Computed values

* Ca2Mg3Hg3Sb (P63/mcm): r²SCAN formation energy -0.34 eV per atom
* Ba3Hf3Ge2S11 (P-1, #2): r2SCAN+rVV10 formation energy -1.71 eV per atom
* Li2Sn5 (P4/mbm, #127): r2SCAN+rVV10 formation energy -0.18 eV per atom
* KGeTaS5 (P1): r2SCAN+rVV10 formation energy -0.99 eV per atom
* BiSbS2I2 (Pmc2_1, #26): r2SCAN+rVV10 formation energy -0.44 eV per atom
* K2OsNCl5 (Pnma, #62): r2SCAN+rVV10 formation energy -1.29 eV per atom
* HfRh2Pt (P4/mmm, #123): r²SCAN formation energy -0.95 eV per atom
* ErCd2Ga (Cmcm, #63): r²SCAN formation energy -0.39 eV per atom
* CaRh (Pm-3m): r²SCAN formation energy -0.27 eV per atom
* LuTcB4 (Cmmm): r²SCAN formation energy -0.69 eV per atom
* TlCrF4 (P4/mmm, #123): r²SCAN formation energy -2.74 eV per atom
* IrGe (Pnma): r²SCAN formation energy -0.34 eV per atom [experimental value: formation enthalpy -66.21 kJ/mol (direct synthesis calorimetry)]